Calculated properties

* Ta3Si5 (P4/mmm, no. 123): r2SCAN DOS near E_F (about ±0.2 eV) 0.737 states/eV per atom
* MgO (P42/mnm, no. 136): BLYP (remark: without LO-TO splitting) ω_max(Γ) 597 cm-1 [expt.: MgO (rocksalt, Fm-3m): highest zone-centre phonon 396 cm⁻¹ (single crystal, 300 K, infrared spectroscopic ellipsometry)]
* MoSiC2 (P3m1, no. 156): TPSS (remark: doubtful: it includes the strain energy of another functional's geometry) formation enthalpy 0.1 eV/atom
* MoWCr2N4 (Pmm2, no. 25), biaxially strained by +1.5% in the (001) plane, cell otherwise fixed: PBEsol magnetic moment 0.3 μB/atom
* AlPbS2F (P4/mmm, no. 123): PBE+D3 (remark: doubtful) wavenumber of the lowest-lying optical phonon at the Brillouin zone centre (negative if imaginary) 25.03 cm-1
* PbZrSr2O6 (Fm-3m, no. 225): HSE06@PBE theoretical smallest direct gap 4.530 eV
* Be2LiBO3F2 (R32, no. 155): PBEsol conduction-band effective mass 0.66 m_0
* AlSc2N3 (P-3m1, no. 164): GW (G₀W₀@PBE) theoretical smallest direct gap 3.006 eV
* 15R-SiC, under biaxial strain of +1.2% in the (0001) plane: PBEsol directional harmonic mean hole mass ⟨1/m_h*⟩⁻¹ 0.529 m_0, strain energy 5.348 meV/atom, mean biaxial stress (tension positive) 6.814 GPa [expt.: unstrained SiC (4H, P63mc): hole mass 1 m_e (density-of-states)]
* In3Cu4ScO8 (C2/m, no. 12): MACE-MPA-0 (machine-learned potential) (remark: without LO-TO splitting) ω_max(Γ) 624 cm-1
* graphite (C) (P63/mmc), -2.4% biaxial strain in the (0001) plane: optB88-vdW mean atomic volume 8 Å3/atom [expt.: unstrained C (P63/mmc): volume 8.82 Å³/atom (diffraction)]
* Mo2RuCu (P4mm): PET-OMat-S (machine-learned potential) formation enthalpy 0.2 eV/atom
* SnCsI2Br perovskite (P4/mmm, no. 123), -2% uniaxial strain parallel to [100]: PET-OMat-S (machine-learned potential) strain energy 2.387 meV/atom, σ (uniaxial, tension positive) -0.834 GPa
* GeSi2N4 (Pm, no. 6), under biaxial strain of -1% in the (100) plane: PBEsol mean atomic volume 11 Å3/atom
* SnW3S5Se3 (P3m1, no. 156), -1.5% uniaxial strain parallel to [11-20]: GFN1-xTB (tight binding) (remark: doubtful: it relaxed to a cell whose proportions differ from the given one's by over 8%) mean atomic volume 18 Å3/atom
* wurtzite InAs, under biaxial strain of +1% in the (11-20) plane: PET-OMat-S (machine-learned potential) wavenumber of the lowest-lying optical phonon at the Brillouin zone centre (negative if imaginary) 41.99 cm-1